Simulation summary

When rhombohedral tetraindium tritelluride(10-11) in R-3m (7.4 Å film) is calculated with LDA (remark: doubtful: it includes the strain energy of another functional's geometry), the surface energy σ is 0.48 J m⁻².

We ran EAM (force field) on rhombohedral AgAl(11-20) in R-3m (10.2 Å film) and found that its surface energy σ is 1.13 J m⁻².

We ran r2SCAN+D3(BJ) on alpha-CuV2O6 in P-1 and found that its maximum local spin moment is 0.640 Bohr magnetons. Measurements on CuV2O6 (triclinic, P-1) find an ordered moment of 0.7 μB (for Cu, 0 K, powder neutron diffraction with NMR extrapolation).

We ran LDA on Se_{P} in orthorhombic AlB3P2Sb2 in Cmm2 (1 in 8) (remark: doubtful: it includes the strain energy of another functional's geometry) and found that its substitutional energy is 1.02 eV.